Computed values

HfTaSi (space group Ima2) was studied in PBEsol, where its density of states within about 0.2 eV of the Fermi level equals 0.528 states/eV per atom, its shear modulus (Hill average) equals 123.6 GPa, its Young's modulus (Hill average) equals 303.0 GPa, its Drude plasma energy (mean over directions) equals 3.993 eV, its resistivity times mean free path, ρλ (mean over directions) equals 13.78 10⁻¹⁶ Ω m² and its Poisson's ratio (Hill average) equals 0.226.
Ni3Pb2S2 (space group R-3m) was studied in PET-OMAD-S (machine-learned potential), where its volume equals 17.3 Å³ per atom. Measurements on it find a volume of 17.51 Å³/atom (diffraction).
Within LDA (VWN), Pd2GeSi (space group P4/mmm) is found to have a density of states within about 0.2 eV of the Fermi level of 0.482 states/eV per atom and a mean Fermi velocity of 6.630 10⁵ m/s.
B2 CoAl (space group Pm-3m) (external pressure of 12 GPa) was studied in PET-OMAD-S (machine-learned potential), where its bulk modulus equals 234 GPa. Experiment gives CoAl (Pm-3m) at ambient pressure a bulk modulus of 162 GPa.
3R-CuAlO2 ((0001) plane strained biaxially by -1%) was studied in PBEsol, where its lattice constant a equals 2.822 Å, its lattice constant c equals 16.98 Å, its density equals 5.211 g/cm³, its mean distance to the nearest neighbour equals 1.867 Å, its shortest distance from Al to its first shell of neighbours equals 1.898 Å and its longest distance from Al to its first shell of neighbours equals 1.898 Å. Measurements on unstrained CuAlO2 (delafossite, R-3m) find a = 2.858, c = 16.958 Å. Measurements on unstrained CuAlO2 (rhombohedral, R-3m) find a density of 5.104 g/cm³ (X-ray).
MgBeSe2 (space group P3m1) was studied in PBEsol on HSE06 bands with spin–orbit coupling, where its electron mobility at 300 K (mean over directions) equals 354.6 cm²/(V s), its electron mobility at 300 K (in the basal plane) equals 331.3 cm²/(V s), its electron mobility at 300 K (along c) equals 401.3 cm²/(V s), its hole mobility at 300 K (mean over directions) equals 43.95 cm²/(V s), its hole mobility at 300 K (in the basal plane) equals 58.92 cm²/(V s) and its hole mobility at 300 K (along c) equals 14.03 cm²/(V s).
LuAuGe (space group P63mc) ((0001) plane strained biaxially by +1.5%) was studied in PBEsol (remark: doubtful), where its resistivity from phonons at 300 K (in the basal plane) equals 46.44 μΩ cm, its resistivity from phonons at 300 K (along c) equals 113.9 μΩ cm, its electron-phonon coupling constant λ equals 0.148 and its electrons' mean free path at 300 K equals 16.19 nm. In experiments on unstrained LuAuGe (P63mc), the resistivity is 90 μΩ cm (polycrystal, 300 K).
Within PBE, zinc-blende InN is found to have a bulk modulus of 121 GPa. Measurements on InN (wurtzite, P63mc) find a bulk modulus of 140 GPa (300 K, adiabatic, derived from measured elastic constants).